Formula  Space group  Theory  E_form [eV/atom]  observed
Nd2BC  C2/m, No. 12  r²SCAN+rVV10  -0.41  -
CsSn2Cl5  I4/mcm, No. 140  r²SCAN+rVV10  -1.55  -
SrY2F8  C2/m  DFT (r2SCAN)  -4.41  -
FrLuMo2O8  P-3m1, No. 164  r²SCAN+U  -2.51  -
LaCuZnAs2  P3m1, No. 156  DFT (r2SCAN)  -0.85  -
SrAl2O4  C2, No. 5  DFT (r2SCAN)  -3.31  SrAl2O4 (P21): formation enthalpy = -3.442 eV/atom (298 K, Barin's thermochemical tables)
CsMn2P2  I4/mmm, No. 139  DFT (r2SCAN)  -0.68  -
Ge2SiAs3  C2/m, No. 12  r²SCAN+rVV10  -0.07  -
Sr2ZrO4  Pbam, No. 55  DFT (r2SCAN)  -3.39  -
NiHfF6  R-3  r²SCAN+U  -3.41  -
TlNdSe2  R-3m, No. 166  r²SCAN+rVV10  -1.58  -
Ag2NiF6  P4_2/mnm, No. 136  r²SCAN+U  -1.61  -
Cu2ZnSnSeS3  P1, No. 1  DFT (r2SCAN)  -0.55  -
Na2TiI6  P2_1/c, No. 14  r²SCAN+rVV10  -1.10  -
BaMn(PO4)F2  P2_1/c, No. 14  r²SCAN+U  -2.99  -
LiSmCu2P2  P-3m1, No. 164  DFT (r2SCAN)  -0.91  -
LaTeCl  P4/nmm, No. 129  r²SCAN+rVV10  -2.36  -
Cu2CoSiO5  C2/m  r²SCAN+U  -1.67  -
Ca2LaRuO6  Pc  DFT (r2SCAN)  -2.72  -
fergusonite CeNbO4  -  r²SCAN+U  -3.51  -
ZrVO4  C2/m, No. 12  r²SCAN+U  -3.10  -
CoPd2Te2  Ibam, No. 72  DFT (r2SCAN)  -0.23  -
KYbSe2  R-3m, No. 166  r²SCAN+rVV10  -1.83  -
Y5N  R-3m, No. 166  DFT (r2SCAN)  -0.58  -